| formula | symmetry | system | method | remark | magnetic moment [Bohr magnetons per atom] | experimental value |
|---|---|---|---|---|---|---|
| Cu2Cr3SbS8 | R-3m | - | PBEsol+SOC | - | 0.58 | - |
| C10H12Br2CuN4O2 | P-1 | under an applied pressure of 2 GPa | optB86b-vdW | - | 0.03 | - |
| V-Re-Fe compound VReFe4 | F-43m | biaxially strained by +1% in the (001) plane | DFT-LDA | - | 0.51 | - |
| Mn-Fe-Ni compound Mn4FeNi3 | Pmmm | - | r2SCAN meta-GGA | - | 2.22 | - |
| TaCoRh6 | P4/mmm | - | r2SCAN meta-GGA | - | 0.42 | - |
| iron bismuth oxide FeBi3O7 | C222_1 | - | HSE12 | not the ground state | 0.27 | - |
| 3R-CuFeO2 | - | - | vdW-DF-C09 | - | 1.08 | saturation moment per atom 1.25 μB (delafossite, rhombohedral, powder, in a saturating field, 8 K, pulsed-field magnetization) |
| Re-Pt-Co compound Re3Pt12Co | P4/mmm | - | HSE06 hybrid DFT | - | 0.65 | - |
| iron gallium selenide Fe2Ga2Se5 | P-3m1 | - | r2SCAN+rVV10 | not the ground state | 0.89 | - |
| MnNiGe | P63/mmc | spins up-up-down-down | HSE06 hybrid DFT | - | 0.00 | - |
| manganese hafnium fluoride MnHfF6 | Fm-3m | ↑↑ spin arrangement | DFT (PBEsol) | - | 0.62 | - |
| V3Te2Se2 | C2/m | antiferromagnetic order between adjacent (010) planes | TM | - | 0.00 | - |
| Co4Cu3 | I4/mmm | - | r2SCAN meta-GGA | - | 0.99 | - |
| OsSe2Br12 | C2/m | - | rVV10 | - | 0.13 | - |
| sodium copper fluoride Na2CuF4 | P2_1/c | +2.4% equibiaxial strain in (010), other strain components zero | r2SCAN meta-GGA | - | 0.14 | - |
| C14H14NiO16 | P-1 | - | vdW-DF | - | 0.04 | - |
| vanadium nickel germanide V3Ni2Ge3 | Cmcm | - | DFT (PBE) | - | 0.00 | - |
| ZrVS2Se2 | P-6m2 | - | DFT (PBEsol) | - | 0.14 | - |
| manganese aluminum germanide MnAl2Ge | Cmcm | +3% equibiaxial strain in (010), other strain components zero | SCAN+rVV10 | - | 0.21 | - |
| lanthanum iron carbide LaFeC2 | Cc | in the CeFeC2 lattice | TASK | - | 0.31 | - |
| lithium vanadium fluoride Li2VF6 | P-31m | - | BLYP | - | 0.11 | - |
| Mo-Pt-Al compound Mo3Pt12Al | P4/mmm | - | PBEsol+SOC | - | 0.26 | - |
| FeMn3Pd3 | Cm | - | r2SCAN meta-GGA | not the ground state | 2.25 | - |
| V-Fe-Zn compound V4FeZn | P4/mmm | - | r2SCAN meta-GGA | doubtful | 0.04 | - |
| rhombohedral LaFeO3 | R-3c | -1% uniaxial strain along [11-20] | r2SCAN meta-GGA | - | 0.98 | unstrained LaFeO3 (orthorhombic perovskite, Pnma): saturation moment per atom 0.0088 μB (single crystal, in a saturating field, weak ferromagnetic moment of canted antiferromagnet) |
| sodium scandium chromium selenide Na2ScCrSe4 | P2/m | ↑↑ spin arrangement | AM05 | - | 0.38 | - |
| ZrMo3S5Te3 | P3m1 | - | SCAN+rVV10 | - | 0.07 | - |
| MnMoP2 | P63/mmc | - | DFT (PBEsol) | - | 0.36 | - |
| C12H11Cl3CoN6 | P-1 | under an applied pressure of 3 GPa | r2SCAN+D3(BJ) | - | 0.09 | - |
| Ni-Fe compound Ni3Fe | Pmmn | biaxially strained by -1% in the (001) plane | HSE06 hybrid DFT | - | 1.37 | unstrained Fe0.25Ni0.75 (Pm-3m): saturation moment per atom 1.22 μB (single crystal, 300 K, atomically ordered, volume magnetization) |
| Sc-Ni compound ScNi5 | P6/mmm | strained +4.5% in shear between [1-100] and [11-20] | DFT (PBEsol) | - | 0.21 | - |
| manganese carbide Mn2C | Pnnm | +1.6% uniaxial deformation along [010] | MS-PBEl | - | 1.67 | - |